Calculated properties

1. NbCu2 in I4/mmm, on the lattice of NbNi2: HSEsol computed band-gap energy 0.00 eV
2. TiMo2Se6 in P3m1, -1% biaxial strain in the (0001) plane: r²SCAN+D3(BJ) εzz (z normal to the (0001) plane) 0.556 %
3. Ta5V in Cmmm, +2.25% biaxial strain in the (010) plane: SevenNet-l3i5 (machine-learned potential) strain energy 7.729 meV atom⁻¹, mean in-plane stress (negative in compression) 3.256 GPa
4. PdCuMg2 in P4/mmm: rev-vdW-DF2 (remark: doubtful) DOS within ~0.2 eV of EF 0.307 states/eV per atom, Fermi velocity averaged over the Fermi surface 9.335 10⁵ m/s
5. B2 NiAl in Pm-3m: rVV10+SOC (remark: without LO-TO splitting) highest Γ-point phonon frequency 295 1/cm
6. CAS2 in P-3: PBEsol static dielectric constant κ 6.6; vs measured: CaAl2Si2O8 (anorthite, P-1): static permittivity 6.88
7. BaCdAgGe2 in I-4m2: LDA (remark: doubtful: it includes the strain energy of another functional's geometry) E_f -0.39 eV/atom
8. Ga5P4Sb in Cm: MACE-MPA-0 (machine-learned potential) E_f -0.35 eV/atom
9. Ga2AlSbAs2 in Cm: BLYP atomic volume 27.0 Å^3/atom
10. Sc2IrCu in Fm-3m: r2SCAN (remark: without LO-TO splitting) highest Γ-point phonon frequency 269 1/cm
11. NiSi2 in Fm-3m, -0.75% biaxial strain in the (110) plane: r2SCAN atomic volume 12.9 Å^3/atom; vs measured: unstrained NiSi2 (Fm-3m): volume 13.17 Å³/atom (diffraction)
12. LaRu2Ga2C in P4/mmm: PBEsol (remark: without LO-TO splitting) highest Γ-point phonon frequency 491 1/cm